First-principles data

With GFN1-xTB (tight binding), we obtain for ZrSi4C5 (R3m, No. 160) a mean atomic volume of 12.4 Å^3/atom.
With PET-OMAD-S (machine-learned potential), we obtain for PbSnMo6 (Pm-3, No. 200) (biaxially strained by -0.75% in the (001) plane) a mean atomic volume of 16.3 Å^3/atom.
Calculations on Cu2CaCs2S4 (C2/m, No. 12) with HSE06 yield a mean atomic volume of 26.5 Å^3/atom.
Calculations on AlGaNSb (P3m1, No. 156) with PBEsol yield a mean atomic volume of 18.6 Å^3/atom.
Calculations on Tl2Cu3SeS (R3m, No. 160) with MACE-MPA-0 (machine-learned potential) yield a mean atomic volume of 22.2 Å^3/atom.
Calculations on GaY3O6 (Cmc21, No. 36) (under 2.5 GPa pressure) with PET-OMAD-S (machine-learned potential) yield a mean atomic volume of 12.8 Å^3/atom.
With LDA, we obtain for In2PAs (P3m1, No. 156) a mean atomic volume of 25.8 Å^3/atom.
With LDA, we obtain for CrGeO3 (Pmma, No. 51) (ISPIN = 1) a mean atomic volume of 9.8 Å^3/atom.
Calculations on BiSeCl (P21/m, No. 11) with vdW-DF2 yield a mean atomic volume of 33.0 Å^3/atom.
With PBEsol, we obtain for Ag3W (Pm-3m, No. 221) a mean atomic volume of 16.5 Å^3/atom.
Calculations on PdRhTi6 (Pm-3, No. 200) with HSE12s yield a mean atomic volume of 15.7 Å^3/atom.
Calculations on Ru2CuIr2Co2 (Pm, No. 6) with SevenNet-l3i5 (machine-learned potential) yield a mean atomic volume of 13.1 Å^3/atom.
With GFN1-xTB (tight binding), we obtain for Al4P3Sb (P-4m2, No. 115) a mean atomic volume of 22.2 Å^3/atom.
With PBEsol, we obtain for PbPd7 (Fm-3m, No. 225) (under 6 GPa pressure) a mean atomic volume of 15.0 Å^3/atom.
With AM05, we obtain for δ-Pd2Al3 (P-3m1) a mean atomic volume of 15.9 Å^3/atom.
Calculations on 21H-SiC (P3m1, No. 156) (biaxially strained by -3% in the (0001) plane) with PET-OMAD-S (machine-learned potential) yield a mean atomic volume of 9.8 Å^3/atom. Measurements on unstrained SiC (R3m) find a volume of 10.33 Å³/atom (diffraction).